Simulation summary

ZrTiSn3Se10 (zirconium titanium tin selenide) (Cm) | DFT (LDA) (remark: doubtful: it includes the strain energy of another functional's geometry) | ΔE_f -0.63 eV atom⁻¹
Mg2Sn intermetallic (P-62m) | DFT (LDA) | ΔE_f -0.10 eV atom⁻¹; vs experiment: Mg2Sn (antifluorite, Fm-3m): formation enthalpy = -76.57 kJ/mol, or -0.2645 eV/atom (300 K)
Mo3WSeS5Te2 (Pm) | SevenNet-l3i5+D3(BJ) (machine-learned potential) | ΔE_f -0.73 eV atom⁻¹
Cd3ZnTe2Se2 (Cmm2) | PET-OMat-S (machine-learned potential) | ΔE_f -0.53 eV atom⁻¹
Ga2AlAs2Sb (P3m1) | rSCAN (remark: doubtful: it includes the strain energy of another functional's geometry) | ΔE_f -0.40 eV atom⁻¹
Na2Mn3O7 (sodium manganese oxide) (P-1) | DFT (r2SCAN) (remark: doubtful: it includes the strain energy of another functional's geometry) | ΔE_f -2.09 eV atom⁻¹
ZrTiO4 (I-4m2) | DFT (PBEsol) (remark: doubtful: it includes the strain energy of another functional's geometry) | ΔE_f -3.29 eV atom⁻¹; vs experiment: ZrTiO4 (Pbcn): formation enthalpy = -2024.1 kJ/mol, or -3.4964 eV/atom (298 K)
rutile GeO2 (P42/mnm) | LAK (remark: doubtful: it includes the strain energy of another functional's geometry) | ΔE_f -1.87 eV atom⁻¹; vs experiment: formation enthalpy = -580.1 kJ/mol, or -2.004 eV/atom (298.15 K)
MgCd4ZnSe6 (Pm) | DFT (LDA) | ΔE_f -0.67 eV atom⁻¹
hexagonal WSi2 | DFT (r2SCAN) (remark: doubtful: it includes the strain energy of another functional's geometry) | ΔE_f -0.23 eV atom⁻¹; vs experiment: WSi2 (I4/mmm): formation enthalpy = -94.1 kJ/mol, or -0.325 eV/atom (298 K)
Li4SnGe3N4O4 (P1) | MACE-MPA-0 (machine-learned potential) | ΔE_f -1.19 eV atom⁻¹
rock-salt SnSe (Fm-3m) | DFT (r2SCAN) (remark: doubtful: it includes the strain energy of another functional's geometry) | ΔE_f -0.42 eV atom⁻¹; vs experiment: SnSe (Pnma): formation enthalpy = -92 kJ/mol, or -0.477 eV/atom (298 K)
rosiaite (PbSb2O6) | DFT (LDA) (remark: doubtful: it includes the strain energy of another functional's geometry) | ΔE_f -1.65 eV atom⁻¹
CuAg3I4 (copper silver iodide) (P-43m) | DFT (PBE) | ΔE_f -0.33 eV atom⁻¹
TaNbSe8 (P422) | DFT (PBEsol) | ΔE_f -0.57 eV atom⁻¹
Cd3MgSSe3 (R3m) | SevenNet-l3i5 (machine-learned potential) | ΔE_f -0.78 eV atom⁻¹
In5P3Sb2 (R3m) | r2SCAN+D3(BJ)-ATM | ΔE_f -0.25 eV atom⁻¹
HfZrTi2Si8 (hafnium zirconium titanium silicide) (Cm) | r2SCAN+D3(BJ)-ATM | ΔE_f -0.61 eV atom⁻¹
HgZnO2 (Cmmm) | DFT (PBE) | ΔE_f -0.78 eV atom⁻¹
NbW3C4 (niobium tungsten carbide) (Imm2) | PET-OMat-S (machine-learned potential) | ΔE_f -0.20 eV atom⁻¹
heazlewoodite (Ni3S2) | DFT (PBE) (remark: doubtful: it includes the strain energy of another functional's geometry) | ΔE_f -0.36 eV atom⁻¹; vs experiment: formation enthalpy = -47.7 kcal/mol (298 K)
CdZnW2O8 (cadmium zinc tungsten oxide) (P2) | DFT (PBEsol) | ΔE_f -1.94 eV atom⁻¹
Ta3Nb2VN6 (tantalum niobium vanadium nitride) (P-6) | vdW-DF-cx (remark: doubtful: it includes the strain energy of another functional's geometry) | ΔE_f -1.32 eV atom⁻¹
In2Ga2As3Sb (Pmm2) | DFT (PBEsol) | ΔE_f -0.19 eV atom⁻¹
YTaGa6 (I4mm) | PET-MAD-S 1.6 (machine-learned potential) (remark: doubtful: it relaxed to a cell whose proportions differ from the given one's by over 8%) | ΔE_f -0.32 eV atom⁻¹
TiGaSb (titanium gallium antimonide) (Fdd2) | rev-vdW-DF2 (remark: doubtful: it includes the strain energy of another functional's geometry) | ΔE_f -0.35 eV atom⁻¹
Cd4HgTe3Se2 (Imm2) | DFT (PBEsol) | ΔE_f -0.38 eV atom⁻¹
TlGaS2 (P3m1), sheet, 1 layer | PBEsol+D3 (remark: doubtful: it includes the strain energy of another functional's geometry) | ΔE_f -0.38 eV atom⁻¹
LiOH (P4/nmm), free-standing 2D crystal, 1-layer slab | r2SCAN+D4 (remark: doubtful: it includes the strain energy of another functional's geometry) | ΔE_f -1.66 eV atom⁻¹
Ge2Sc2SeTe4 (Cm) | PET-OMat-S (machine-learned potential) | ΔE_f -0.73 eV atom⁻¹
GeSi3C3Sn (R3m) | DFT (r2SCAN) (remark: doubtful: it includes the strain energy of another functional's geometry) | ΔE_f 0.29 eV atom⁻¹
Sn2Ge4TeSe5 (P1) | SevenNet-l3i5 (machine-learned potential) | ΔE_f -0.27 eV atom⁻¹